Within GGA-PBE, CuLu3S3Te2 (P-62m, no. 189) (+1.5% (10-10) biaxial strain) is found to have a c lattice constant of 4.365 Å, a ρ of 4.710 g/cm3, a mean NN distance of 2.487 Å, a shortest center-to-vertex distance in the Te coordination polyhedron of 2.940 Å, a maximum first-shell Te–neighbour separation r_max of 2.956 Å and an ε⊥ (normal to the (10-10) plane) of -1.863 %. V6BC3 (Amm2, no. 38) was studied in r²SCAN, where its density of states N(E) averaged over approximately EF ± 0.2 eV equals 0.475 states/eV per atom. Within BLYP, Zn13Mg (Fm-3c, no. 226) (at the lattice parameters of NaZn13) is found to have a density of states N(E) averaged over approximately EF ± 0.4 eV of 0.158 states/eV per atom. Within GGA-PBEsol, an ultrathin sheet of SnTiSe4 (both in-plane lattice constants changed by +0.75%) (remark: without LO-TO splitting) is found to have a highest Γ-point phonon frequency of 265 cm-1. Al2B3N3P2 (Cm, no. 8) was studied in PET-OMat-S (machine-learned potential) (remark: without LO-TO splitting), where its highest Γ-point phonon frequency equals 955 cm-1. Within HSE06@PBE, YRbOS (Pmm2, no. 25) is found to have a theoretical bandgap of 2.44 eV. Within CHGNet 0.3.0 (machine-learned potential), ordered In0.75Al0.25P (Cm, no. 8) (ε_[001] = -0.8%, uniaxial) is found to have an energy relative to the unstrained structure of 0.144 meV per atom and a σ (uniaxial, tension positive) of -0.213 GPa. Within GGA-PBE, RuTaC2 (P4/mmm, no. 123) is found to have an atomic volume of 10.7 Å^3/atom. α-quartz SiO2 (P3221) (-1% uniaxial strain along [0001]) was studied in MACE-MPA-0 (machine-learned potential), where its energy relative to the unstrained structure equals 0.374 meV per atom and its σ (uniaxial, tension positive) equals -0.891 GPa. AgRu2Ta (Fm-3m, no. 225) was studied in MACE-MPA-0 (machine-learned potential), where its lowest Γ-point phonon frequency excluding acoustic modes (imaginary reported as negative) equals 101.1 cm-1. Within SCAN, LiLaPbP2 (Pmmm) (remark: doubtful: it includes the strain energy of another functional's geometry) is found to have a heat of formation of -0.80 eV per atom. Within SCAN, an ultrathin sheet of SnGeHf2O6 (both in-plane lattice constants changed by +0.5%) is found to have an electron band mass of 1.16 m0. nickeline (nickel arsenide) (P6_3/mmc, no. 194) (initial structure: P63/mmc) was studied in PET-OMat-S (machine-learned potential), where its atomic volume equals 14.4 Å^3/atom. Experimentally, it has a volume of 14.07 Å³/atom (diffraction). Within r²SCAN, high-pressure rhombohedral KO3Cl is found to have an incompressibility of 19 GPa. Within DFT-LDA, HfSi3C2Ge2 (P3m1, no. 156) (remark: doubtful: it includes the strain energy of another functional's geometry) is found to have a heat of formation of 0.07 eV per atom. Cd2ZnSSe2 (Cm) (-2% biaxial strain in the (100) plane) was studied in Stillinger-Weber (force field), where its atomic volume equals 24.3 Å^3/atom. Within GGA-PBE, 2H-silver gallium oxide (P6_3/mmc, no. 194) (-2.4% (0001) biaxial strain) is found to have a theoretical bandgap of 0.62 eV. In the lab, unstrained AgGaO2 (α, delafossite, R-3m) shows a band gap of 2.38 eV. Within r²SCAN, AlCuRu (F-43m, no. 216) is found to have a lowest Γ-point phonon frequency excluding acoustic modes (imaginary reported as negative) of 217.4 cm-1. AlInPSb (P3m1, no. 156) (-2% (11-20) biaxial strain) was studied in GGA-PBE, where its atomic volume equals 27.3 Å^3/atom. Within PBE+U, InCr3Ga2O9 (Cmcm) is found to have a net magnetization of 0.60 μB/atom. Within HSE06@PBE, MgSrSe2 (R-3m, no. 166) (+1.5% (0001) biaxial strain) is found to have a theoretical bandgap of 3.10 eV. HfSiC2 (P6_3mc, no. 186) was studied in PET-OMAD-S (machine-learned potential), where its incompressibility equals 165 GPa. Sn2Ge2SeS2Te (Pm) (Pm order with 67% unlike pairs) was studied in GGA-PBEsol, where its atomic volume equals 24.3 Å^3/atom. Within GGA-PBEsol, Y2Sc5InN8 (Cmmm) (+1.5% shear strain between [010] and [001]) is found to have a theoretical bandgap of 0.36 eV.